| formula | space group | functional | volume [Å³/atom] | experimental value |
|---|---|---|---|---|
| Cs2GeTeS2 | C2/m | r2SCAN+rVV10 | 36.7 | - |
| CeLuO₃ | Pnma, No. 62 | r2SCAN+U | 14.4 | - |
| Bi₂HgPuO₈ | Cmmm, No. 65 | r2SCAN | 15.2 | - |
| Pa3TeI7 | P3m1 | r2SCAN+rVV10 | 39.3 | - |
| AuAs₂ | Pnnm, No. 58 | r2SCAN | 21.0 | - |
| BaTl₂Sb | P4mm, No. 99 | r2SCAN+rVV10 | 34.2 | - |
| Sc₂MgRh | P4/mmm, No. 123 | r2SCAN | 20.0 | - |
| Ce3Th2O9 | Cm | r2SCAN+U | 15.5 | - |
| Ca₄Rh₈P₇ | P2₁/m, No. 11 | r2SCAN | 16.8 | - |
| InSn₂VCl₈ | P-1, No. 2 | r2SCAN+U+rVV10 | 26.6 | - |
| PrMnGe | P4/nmm, No. 129 | r2SCAN | 22.1 | - |
| SrScCu₂ | P4/mmm, No. 123 | r2SCAN | 21.2 | - |
| Sr₂CuO₂(CO₃) | I4/m, No. 87 | r2SCAN+U | 12.7 | - |
| BaAgBi | P-6m2, No. 187 | r2SCAN+rVV10 | 33.1 | BaAgBi (P63/mmc): volume = 32.17 Å³/atom (293 K, diffraction) |
| Sc₃Ta₃Ru₁₀B₄ | Amm2, No. 38 | r2SCAN | 13.5 | - |
| CaCeF₆ | Fm-3m, No. 225 | r2SCAN | 21.6 | - |
| Zr₅Ge₂Si₂ | Cmce, No. 64 | r2SCAN | 19.3 | - |
| Ca₂Co₂As₂N | C2/m, No. 12 | r2SCAN | 16.9 | - |
| Ta₄Rh₂N | Fd-3m, No. 227 | r2SCAN | 14.8 | - |
| Sc₄HfZr₃ | C2/m, No. 12 | r2SCAN | 23.7 | - |
| C₂H₉GeNO | Pnma, No. 62 | r2SCAN+rVV10 | 9.3 | volume = 9.96 Å³/atom (153 K, diffraction) |
| BaZn₃Ga₂ | C2/m, No. 12 | r2SCAN | 20.4 | - |
| C₈H₆O₄ | P2₁/c, No. 14 | r2SCAN+rVV10 | 9.1 | volume = 9.52 Å³/atom (173 K, diffraction) |
| LaY2Se4 | Cmcm | r2SCAN+rVV10 | 26.9 | - |
| C₈H₁₃ClN₂O₄Pd | P2₁/m, No. 11 | r2SCAN+rVV10 | 10.4 | - |
| K₃AgPu₂O₉ | P-3m1, No. 164 | r2SCAN+U | 15.2 | - |
| AgZn₃ | P6₃/mmc, No. 194 | r2SCAN | 14.8 | - |
| C₇H₃N₄I | P2₁, No. 4 | r2SCAN+rVV10 | 12.9 | volume = 13.22 Å³/atom (100 K, diffraction) |
| Ra₄UN₄ | C2/m, No. 12 | r2SCAN+rVV10 | 27.9 | - |
| KBaCoH₆ | F-43m, No. 216 | r2SCAN | 13.2 | - |
| Sc₈Co₂Ag | Imm2, No. 44 | r2SCAN | 20.2 | - |
| K₄TlAt₅ | I4/mmm, No. 139 | r2SCAN+rVV10 | 45.8 | - |